Calculations on the (010) surface of CaMg8Zn15S24 (P1) with r2SCAN yield an E_surf of 0.46 J/m². With HSE06, we obtain for Cu2CdGeSe2S2 (C2) a Nv*K* for holes (HSE06) of 1.3, a smallest principal hole effective mass (HSE06) of 0.42 m₀, a HSE06 hole effective mass along the heaviest direction of 1.34 m₀, a minimum vertical separation between the two highest valence bands near the VBM (HSE06) of 0.05 eV, an assured hole Fermi surface complexity factor (HSE06) of 1.3 and an assured HSE06 hole DOS effective mass of 0.79 m₀. Calculations on FeGe8As7Te20 (Cm) with r²SCAN+rVV10 yield an average volume per atom of 27.0 A^3/atom. Calculations on Cu3GeSe4 (I-42m) with r²SCAN+rVV10 yield a bulk modulus B0 of 76 GPa. Calculations on BaSe2S(11-1) (P21) with r2SCAN yield an E_surf of 0.35 J/m². Measurements on CaNiGe2O6 (C2/c) find an ordered moment of 2.09 μB (for Ni, 1.4 K, neutron powder diffraction). Calculations on CaNiGe2O6 (C2/c) with HSE06 yield a largest atomic magnetic moment of 1.74 Bohr magnetons, a saturation magnetization of 0.00 T and an energy of the lowest non-ferromagnetic order relative to the ferromagnetic state of -3 meV per magnetic atom. With r²SCAN+rVV10, we obtain for Cs2HoF5 (Pnma) (remark: 4f moments left out) a magnetic moment per atom of 0.00 Bohr magnetons per atom. Calculations on YBiTe3 (R3m) with rev-vdW-DF2 yield an average volume per atom of 34.3 A^3/atom. Calculations on La8Ir24AuGa15 (Cmm2) with r2SCAN yield a calculated density of 13.58 g/cm3, a decomposition energy (negative if stable) of 20 meV atom⁻¹, a cohesive energy of 5.89 eV atom⁻¹ and a DOS(EF) of 0.60 per eV per atom. In experiments on Ba2NiMoO6 (Fm-3m), the ordered moment is 2.04 μB (for Ni, by neutron diffraction, on a powder). With r²SCAN+U+rVV10, we obtain for double perovskite Ba2NiMoO6 (Fm-3m) a largest atomic magnetic moment of 1.72 Bohr magnetons, a saturation magnetization of 0.00 T and an energy of the lowest non-ferromagnetic order relative to the ferromagnetic state of -15 meV per magnetic atom. Calculations on RbAu(SeO4)2 (C2/m) with optB86b-vdW yield a calculated density of 5.02 g/cm3 and a decomposition energy (negative if stable) of 13 meV atom⁻¹. Calculations on ordered GaSb0.5P0.5 (I-42d) with r²SCAN+rVV10 yield an average volume per atom of 23.9 A^3/atom.